Simulation summary

compound & space group & system & functional & V/N [Å^3/atom] & measured \\
\hline
tetragonal intermetallic ZrZnIn$_2$ & P4/mmm & 1.5 GPa & HSE06 & 19.8 & - \\
tetragonal ZrNbSi$_2$Sb$_2$ & P4mm & - & HSE06 & 19.0 & - \\
tetragonal intermetallic BaAuPb$_3$ & I4mm & - & MS0 & 31.0 & - \\
rhombohedral Ga$_5$N$_3$P$_2$ & R3m & - & HSE06 & 14.7 & - \\
rhombohedral CuAl$_4$GaO$_8$ (copper aluminum gallium oxide) & R3m & - & LDA & 9.2 & - \\
B2 RhAl & Pm-3m & -1% biaxial strain in the (111) plane & PET-OMat-S (machine-learned potential) & 13.3 & - \\
orthorhombic intermetallic Sc$_2$Ru$_3$In & Cmmm & - & r2SCAN & 16.3 & - \\
Al2GaInP4 & P-42m, #111 & - & PBEsol & 21.5 & - \\
hexagonal BaNiAs (barium nickel arsenide) & P-6m2 & - & HSE06 & 23.8 & - \\
monoclinic W$_6$AlGa$_2$C$_3$ (tungsten aluminum gallium carbide) & Cm & - & r2SCAN+SOC & 13.0 & - \\
cubic strontium chloride & - & biaxially strained by -2.4% in the (111) plane & PET-OMat-S+D3(BJ) (machine-learned potential) & 27.6 & unstrained SrCl2 (Fm-3m): volume 28.30 Å³/atom (diffraction) \\
RbCdSbF6 & P312 & - & PBEsol & 20.2 & - \\